First-principles data

Task: estimate the SCAN result for 2H delafossite AlCuO2 (P = 8 GPa).
Answer: calculated smallest direct gap 2.764 eV

Task: estimate the GW (G0W0 from PBEsol) result for VF5 in P4/n (at 6 GPa).
Answer: calculated smallest direct gap 7.083 eV

Q: What does PBEsol give for rhombohedral ScAuS2 in R-3m, #166?
A: The calculated smallest direct gap is 1.772 eV.

Q: What does WC give for tetragonal SnSi5 in I-4m2, #119 (P = 1.5 GPa)?
A: The calculated smallest direct gap is 0.193 eV.

Q: What does PBEsol give for Mg3ZnO4 in C2/m (-0.8% biaxial strain in the (010) plane)?
A: The calculated smallest direct gap is 3.736 eV.

Q: What does r2SCAN give for rhombohedral CsNO3 in R32, #155?
A: The calculated smallest direct gap is 3.764 eV.

Task: estimate the r2SCAN+D3(BJ) result for tetragonal ordered In0.5Al0.5Sb in P-4m2, #115 (-1% (001) biaxial strain).
Answer: calculated smallest direct gap 0.973 eV

Q: What does MN15-L give for monoclinic CaOCl in C2/m, #12?
A: The calculated smallest direct gap is 4.388 eV.

Q: What does HSE06 give for hexagonal ZnTe in P6_3mc, #186?
A: The calculated smallest direct gap is 2.277 eV.
As measured, ZnTe (P63mc) has a band gap of 2.3 eV (nanostructure, micro-photoluminescence of single nanowires at room temperature).

Task: estimate the HSE06 result for hexagonal WS2 in P6_3/mmc, #194 (constrained to the WSe2 lattice).
Answer: calculated smallest direct gap 1.741 eV
In experiments on unstrained WS2 (P63/mmc), the smallest direct gap is 1.97 eV (spectroscopic ellipsometry).

Q: What does PBEsol0 give for Sc2GeSb2Te7 in P-3m1?
A: The calculated smallest direct gap is 1.194 eV.

Task: estimate the LDA result for orthorhombic HfSr2S4 in Pbam, #55 (+1% [010] uniaxial strain, lateral dimensions fixed).
Answer: calculated smallest direct gap 1.345 eV

Task: estimate the evGW@r2SCAN result for orthorhombic ZnPbSe2 in Pmn2_1, #31 (constrained to the HgZnSe2 lattice) (remark: doubtful: a control may not isolate what it is meant to, or may not be quite as described).
Answer: calculated smallest direct gap 1.548 eV

Q: What does LDA+SOC give for trigonal Al4InBAs6 in P3m1, #156 (remark: doubtful: the gap is so narrow that the bands may be crossed or inverted)?
A: The calculated smallest direct gap is 0.110 eV.

Task: estimate the optB86b-vdW result for monoclinic ordered CsCuTe0.75Se0.25 in Cm, #8 (-4.5% [100] uniaxial strain).
Answer: calculated smallest direct gap 1.655 eV

Q: What does PBEsol give for BaCaCdAs2 in Cmc21 (on the lattice of BaCaCdSb2)?
A: The calculated smallest direct gap is 0.325 eV.